Crystal, Space group, System, Theory, Result, expt.
Sr2AlNbO6, P4/mmm, -, PW91, hole effective mass mh* harmonically averaged over directions 1.255 mₑ, -
ordered Mg0.75Cd0.25O, C2/m, -, MACE-MPA-0 (machine-learned potential), shear modulus (VRH average) 80.46 GPa; VRH Young's modulus 202.1 GPa, -
ordered Ta0.125Nb0.875N, Pmm2, -, PW91, calculated band gap 0.00 eV, -
TaPbSe2, P-6m2, "-3% strain along [11-20], no Poisson relaxation", DFT-LDA, calculated band gap 0.00 eV, "unstrained TaPbSe2 (P-6m2): band gap = 0 eV (a metal, no gap)"
BaSn3O4, Cm, in the PbSn3O4 lattice, rev-vdW-DF2, hole effective mass mh* harmonically averaged over directions 1.409 mₑ, -
TiRuO3, R3c, pressure: 5 GPa, r2SCAN meta-GGA, calculated smallest valence-to-conduction band gap at the same k-point 0.608 eV, -
ZrNiSn, P-62m, -, SevenNet-0 (machine-learned potential), cell volume per atom 18.0 Å³/atom, ZrNiSn (F-43m): volume = 19.04 Å³/atom (diffraction)
Ba3Sn2, P43212, -, MACE-MPA-0 (machine-learned potential), cell volume per atom 39.9 Å³/atom, -